α-NiS (P6$_3$/mmc) by DFT (PBEsol) → lattice parameter along the a axis 3.406 Å, unit-cell parameter c 5.078 Å, volumetric mass density 5.910 g/cm3, mean NN distance 2.340 Å; vs experiment: a = 3.43, c = 5.34 Å (NiAs type), density = 5.5 g/cm³ (NiAs type)
rock-salt ScSb (Fm$\bar{3}$m) by DFT (PBEsol) → lattice parameter along the a axis 5.804 Å, volumetric mass density 5.663 g/cm3, mean NN distance 2.902 Å, minimum first-shell coordination distance d$_{min}$ of Sc 2.902 Å, largest Sc–ligand distance in the first coordination shell 2.902 Å; vs experiment: a = 5.86 Å (rock-salt)
Heusler HfPd2Al (Fm-3m), at 16 GPa by DFT (PBEsol) → lattice parameter along the a axis 6.186 Å, volumetric mass density 11.74 g/cm3, mean NN distance 2.679 Å, minimum first-shell coordination distance d$_{min}$ of Al 2.679 Å, largest Al–ligand distance in the first coordination shell 2.679 Å, dilatation ΔV/V -7.411 %; vs experiment: HfPd2Al (Fm-3m) at ambient pressure: a = 6.367 Å (295 K, powder X-ray diffraction)
δ-AuSn (P63/mmc) by DFT (PBEsol) → lattice parameter along the a axis 4.336 Å, unit-cell parameter c 5.534 Å, volumetric mass density 11.63 g/cm3, mean NN distance 2.814 Å; vs experiment: a = 4.31, c = 5.5 Å (NiAs type, composition may deviate from nominal), density = 11.6 g/cm³ (NiAs type)
AlBN$_2$ (R3m), +1.6% biaxial strain in the (0001) plane by DFT (PBEsol) → lattice parameter along the a axis 2.893 Å, unit-cell parameter c 13.96 Å, volumetric mass density 3.242 g/cm3, mean NN distance 1.652 Å, minimum first-shell coordination distance d$_{min}$ of B 1.517 Å, largest B–ligand distance in the first coordination shell 1.517 Å
rock-salt NaF (Fm-3m) by DFT (PBEsol) → lattice parameter along the a axis 4.646 Å, volumetric mass density 2.782 g/cm3, mean NN distance 2.323 Å, minimum first-shell coordination distance d$_{min}$ of Na 2.323 Å, largest Na–ligand distance in the first coordination shell 2.323 Å; vs experiment: a = 4.62 Å (cubic), density = 2.8045 g/cm³ (NaCl structure, 295 K)
dolomite CaMgC$_2$O$_6$ (R$\bar{3}$) by DFT (PBEsol) → lattice parameter along the a axis 4.818 Å, unit-cell parameter c 15.85 Å, volumetric mass density 2.882 g/cm3, mean NN distance 1.480 Å, minimum first-shell coordination distance d$_{min}$ of Mg 2.081 Å, largest Mg–ligand distance in the first coordination shell 2.081 Å; vs experiment: a = 4.808, c = 16.01 Å (dolomite, hexagonal axes), density = 2.8 g/cm³ (dolomite)
tetragonal PbTiO$_3$, +0.8% biaxial strain in the (001) plane by DFT (PBEsol) → lattice parameter along the a axis 3.892 Å, volumetric mass density 7.984 g/cm3, mean NN distance 1.999 Å, minimum first-shell coordination distance d$_{min}$ of Pb 2.505 Å, largest Pb–ligand distance in the first coordination shell 2.794 Å; vs experiment: unstrained PbTiO3 (tetragonal perovskite, P4mm): a = 3.902, c = 4.143 Å; unstrained PbTiO3 (tetragonal, P4mm): density = 7.95 g/cm³ (single crystal, 293 K)
rock-salt CsCl by DFT (PBEsol) → lattice parameter along the a axis 6.899 Å, volumetric mass density 3.405 g/cm3, mean NN distance 3.449 Å, average distance from Cs to its 6 nearest neighbors 3.449 Å; vs experiment: a = 7.11 Å (β (rock salt), above 730 K), density = 3.23 g/cm³ (halite type, high-temperature phase)
Sr$_2$NH (R$\bar{3}$m) by DFT (PBEsol) → lattice parameter along the a axis 3.766 Å, unit-cell parameter c 18.73 Å, volumetric mass density 4.121 g/cm3, mean NN distance 2.622 Å, minimum first-shell coordination distance d$_{min}$ of N 2.562 Å, largest N–ligand distance in the first coordination shell 2.562 Å
B2 IrAl (Pm$\bar{3}$m), at 6 GPa by DFT (PBEsol) → lattice parameter along the a axis 2.966 Å, volumetric mass density 13.94 g/cm3, mean NN distance 2.569 Å, minimum first-shell coordination distance d$_{min}$ of Al 2.569 Å, largest Al–ligand distance in the first coordination shell 2.569 Å, dilatation ΔV/V -2.285 %; vs experiment: IrAl (B2, Pm-3m) at ambient pressure: a = 2.987 Å (Ir-rich, nominal 49 at.% Al, powder metallurgy alloy, XRD); IrAl (Pm-3m) at ambient pressure: density = 13.709 g/cm³ (X-ray)
B2 YIn (Pm-3m) by DFT (PBEsol) → lattice parameter along the a axis 3.705 Å, volumetric mass density 6.651 g/cm3, mean NN distance 3.209 Å; vs experiment: a = 3.806 Å (CsCl type, 298 K)
L12 Ni$_3$Ge (Pm$\bar{3}$m), +1.6% uniaxial strain along [111] by DFT (PBEsol) → lattice parameter along the a axis 3.534 Å, volumetric mass density 9.356 g/cm3, mean NN distance 2.482 Å, minimum first-shell coordination distance d$_{min}$ of Ge 2.482 Å, largest Ge–ligand distance in the first coordination shell 2.516 Å, average Poisson strain -0.403 %; vs experiment: unstrained Ni3Ge (Cu3Au type, Pm-3m): a = 3.556 Å
Pd (Fm-3m) by DFT (PBEsol) → lattice parameter along the a axis 3.875 Å, volumetric mass density 12.15 g/cm3, mean NN distance 2.740 Å, minimum first-shell coordination distance d$_{min}$ of Pd 2.740 Å, largest Pd–ligand distance in the first coordination shell 2.740 Å; vs experiment: a = 3.89 Å (fcc, 298 K), density = 12.02 g/cm³ (at STP)
fcc Cu, +3% uniaxial strain along [111] by DFT (PBEsol) → lattice parameter along the a axis 3.582 Å, volumetric mass density 9.195 g/cm3, mean NN distance 2.501 Å, minimum first-shell coordination distance d$_{min}$ of Cu 2.501 Å, largest Cu–ligand distance in the first coordination shell 2.564 Å, average Poisson strain -0.731 %; vs experiment: unstrained Cu (fcc, Fm-3m): a = 3.61 Å (298 K), density = 8.9 g/cm³
SiGe (P$\bar{3}$m1), +2.4% uniaxial strain along [0001] by r2SCAN meta-GGA → lattice parameter along the a axis 3.896 Å, unit-cell parameter c 6.615 Å, volumetric mass density 3.847 g/cm3, mean NN distance 2.407 Å, minimum first-shell coordination distance d$_{min}$ of Ge 2.428 Å, largest Ge–ligand distance in the first coordination shell 2.453 Å